DFT results

At the DFT (r2SCAN) level, CsCl-type AuMg shows an enthalpy of formation of -0.63 eV atom⁻¹.
According to DFT-PBEsol, an atomically thin sheet of ReMoS₂Se₂ has an a-axis lattice constant of 3.139 angstrom, a lattice constant b of 5.547 angstrom, an average nearest-neighbor distance ⟨d_NN⟩ of 2.420 angstrom and a distance between the outermost atomic planes of 3.433 angstrom.
According to PBE0, WZ indium phosphide has a calculated smallest direct gap of 2.183 eV. When InP (P63mc) is measured, the band gap is 1.42 eV (nanostructure, 300 K, photoluminescence).
At the DFT-PBEsol level, Mo₂TiZrSi₄ (space group Pmm2, #25) shows an atomic volume of 15.4 Å³/atom.
At the DFT-PBE level, tetragonal strontium hafnate (remark: doubtful: it includes the strain energy of another functional's geometry) shows a structural energy difference relative to the Pm3̄m form of -30.85 meV per atom.
At the GW (G₀W₀@PBE) level, MgNaAs (space group P4/nmm, #129) shows a calculated bandgap of 1.60 eV.
According to DFT (LDA), Tl₃AsSe₂S (space group Cm, #8) (uniaxially strained by -1.6% along [001]) (remark: doubtful: the gap is so narrow that the bands may be inverted) has an electron effective mass m* of 0.35 m0.
According to AM05, AuIn2 (space group Fm-3m) has a mean density of states in a window of roughly ±0.2 eV centred on E_F of 0.345 states/eV per atom and an average band velocity magnitude at E_F of 11.79 10⁵ m/s.
According to DFT-PBE, titanium orthosilicate (TiSiO₄) (space group Cmmm, #65) (in the unit cell of SnSiO₄) (remark: without LO-TO splitting) has a highest phonon wavenumber at q = 0 (without LO–TO splitting) of 732 cm⁻¹.
According to r2SCAN+D3(BJ), Mo₄S₄SeTe₃ (space group Pm, #6) has an a-axis lattice constant of 5.693 angstrom, a lattice constant b of 3.314 angstrom, a lattice constant c of 13.64 angstrom, a mass density of 6.283 g cm⁻³, an average nearest-neighbor distance ⟨d_NN⟩ of 2.484 angstrom and a β angle of the conventional unit cell of 91.32 °.
At the DFT (LDA) level, niobium (Nb) shows a mass density of 9.018 g cm⁻³, an average nearest-neighbor distance ⟨d_NN⟩ of 2.811 angstrom, an a-axis lattice constant of 3.246 angstrom and an average distance from the Nb site to its 8 nearest neighbors of 2.811 angstrom. Experiment gives it a density of 8.57 g/cm³ (cubic, 298 K) and a = 3.29 Å (bcc, 298 K).
At the HSE06@PBE level, ordered Mg₀.₅Cd₀.₅Se (space group R3m, #160) (in the unit cell of MgCdS₂) shows a calculated smallest direct gap of 2.486 eV.
According to DFT-PBE, Ga₂InPAs₂ (space group P3m1, #156) (uniaxially strained by +1% along [112̄0]) has a strain energy per atom of 0.600 meV per atom and an applied uniaxial stress (σ > 0 for tension) of 0.827 GPa.
At the EAM (force field) level, Ni₆FePt (space group Fm3̄m, #225) (-1.5% isotropic strain within the (001) plane) shows a strain energy per atom of 3.008 meV per atom and a mean in-plane stress σ_∥ (positive = tensile) of -3.023 GPa.
At the DFT (LDA) level, half-Heusler NiScSb (remark: doubtful: the gap is so narrow that the bands may be inverted) shows an electron effective mass m* of 0.84 m0.
At the DFT (r2SCAN) level, NbVTaCN₂ (space group Amm2, #38) shows a distance from tantalum to the furthest atom in its first coordination sphere of 2.180 angstrom.
At the PET-OMat-S (machine-learned potential) level, TaVO₄ (space group I4₁md, #109) (-2% isotropic strain within the (001) plane) shows a strain energy per atom of 10.68 meV per atom and a mean in-plane stress σ_∥ (positive = tensile) of -7.512 GPa.
At the WC level, TaNb₃As₂Bi₂ (space group Pmm2, #25) (uniaxially strained by +1.5% along [001]) shows a strain energy per atom of 1.788 meV per atom and an applied uniaxial stress (σ > 0 for tension) of 1.816 GPa.
According to DFT (LDA), Ti3C2Si (space group P63/mmc) (+0.8% biaxial strain in the (0001) plane) has an atomic volume of 11.6 Å³/atom. Experiment gives unstrained Ti3C2Si (P63/mmc) a volume of 11.89 Å³/atom (diffraction).
According to DFT-PBE, a sheet of BiNbSe4 (+0.75% uniaxial strain in its plane, at right angles to a shortest lattice vector) has a vacuum work function of 5.75 eV.
At the DFT-PBE level, CdZnBe₁₀O₁₂ (space group P1, #1) (+2% isotropic strain within the (010) plane) shows an electron effective mass m* of 0.57 m0.
According to Tersoff (force field), Ge7Si (space group R3) (+0.75% shear strain between [0001] and [1-100]) has a strain energy per atom of 0.142 meV per atom and a shear component of the stress tensor of 0.287 GPa.
According to rSCAN, chromium nitride (CrN) (space group P6₃/mmc, #194) has a calculated bandgap of 0.00 eV.
At the DFT-PBEsol level, Fe3CoPt4Ni4 (space group Pmm2) (+2% uniaxial strain along [100], other dimensions held) shows a total magnetic moment per atom of 1.27 μB per atom.